- D019 WIr3: MS1 density of states within about 0.4 eV of the Fermi level 0.537 states/eV per atom
- CaIn6Ga [P4/mmm]: r²SCAN density of states within about 0.4 eV of the Fermi level 0.416 states/eV per atom
- GdPt2Si2 [P4/nmm], (100) surface, 8.3 Å film: BEEF-vdW net moment 1.4 μB/atom
- 24R-SiC [R3m], oxygen incorporated on the carbon sublattice (site 3 of 8), 12.5% O-doped: GFN1-xTB (tight binding) calculated widest gap near the Fermi level 0.271 eV, calculated gap between filled and empty levels 0.271 eV; vs experimental value: undoped SiC (24R, R3m): band gap 2.73 eV
- Y5RuCu4 [P4/mmm], (1 0 1) slab, thickness t = 10.0 Å: HSE calculated band gap 0.0 eV
- SnSSe [P6_3mc], 2D sheet, 2L: rev-vdW-DF2 (remark: doubtful) ionization energy 6.5 eV
- Ca3Al2Si2 [Immm], (010) surface, 11.1 Å film: r²SCAN density of states within about 0.2 eV of the Fermi level 0.383 states/eV per atom
- Sc4InSnC2 [P-6m2], Nb substituting for Sc (site 1 of 2), 1 in 16: MACE-MPA-0 (machine-learned potential) substitution energy 0.0 eV
- WMo3P6As2 [Cm]: BEEF-vdW density of states within about 0.4 eV of the Fermi level 0.202 states/eV per atom
- pyrochlore In2Si2O7, copper incorporated on the silicon sublattice, substituted fraction x = 1/8: AM05 net spin moment of the cell 1 μB, largest spin moment on one atom 0.411 μB
- Hf3BSe3 [P2_1/m], (0 1 0) slab, thickness t = 7.1 Å: r²SCAN density of states within about 0.2 eV of the Fermi level 0.210 states/eV per atom
- ZrGe2O6 [C2/c], vanadium incorporated on the zirconium sublattice, substituted fraction x = 1/4: DD-RSH-CAM (remark: doubtful) calculated widest gap near the Fermi level 6.302 eV
- Ag3Cu [R-3m]: GGA-PBEsol lowest optical phonon at the zone centre (negative if imaginary) 59.70 cm⁻¹
- Ba3In2As4 [C2/m], (010) surface, 8.8 Å film: HSE calculated band gap 1.0 eV
- ZnMn3O7 [R-3], silver incorporated on the zinc sublattice, substituted fraction x = 1/4: r2SCAN+rVV10 (remark: not the ground state) net spin moment of the cell 35 μB, largest spin moment on one atom 2.641 μB
- Mg2YAs2 [P-3m1], (0001) slab, thickness t = 13.7 Å: GGA-PBEsol density of states within about 0.2 eV of the Fermi level 0.439 states/eV per atom
- In6PAs3Sb2 [P-4m2], neutral interstitial phosphorus, supercell of 24 atoms: MS1 calculated gap between filled and empty levels 0.000 eV
- Sc3Si5 [P1], neutral scandium vacancy defect (10-fold site), supercell of 32 atoms: AM05 density of states within about 0.4 eV of the Fermi level 0.369 states/eV per atom
- D03 Fe3Ga [Fm-3m], scandium incorporated on the gallium sublattice, 12.5% Sc-doped: SOGGA density of states within about 0.4 eV of the Fermi level 0.948 states/eV per atom, spin polarisation near the Fermi level -27.84 %, net spin moment of the cell 47.31 μB, largest spin moment on one atom 2.359 μB
- Nb2TiVS8 [Cmmm]: HSE (remark: doubtful: it includes the strain energy of another functional's geometry) energy of formation -1.0 eV/atom
- HfRh4NiZn2 [P4/mmm], neutral antisite zinc on the rhodium sublattice, supercell of 32 atoms: r²SCAN mean outward shift of the defect site's first shell of neighbours 0.003 Å, largest shift of a host atom 0.042 Å
- wolframite-type GaTaO4, lithium incorporated on the gallium sublattice, substituted fraction x = 1/4: B3PW91 calculated widest gap near the Fermi level 3.887 eV, calculated gap between filled and empty levels 0.000 eV, net spin moment of the cell 2 μB, largest spin moment on one atom 0.395 μB; vs experimental value: undoped GaTaO4 (P2/c): band gap 4.61 eV (powder, diffuse reflectance)
- SrCoSi [P4/nmm], (1 0 0) slab, thickness t = 3.9 Å: LDA (remark: doubtful: it includes the strain energy of another functional's geometry) surface energy 1.2 J/m2
- Ga7AlP2As6 [R3m], silicon incorporated on the gallium sublattice (site 6 of 7), substituted fraction x = 1/21: HSE calculated gap between filled and empty levels 0.000 eV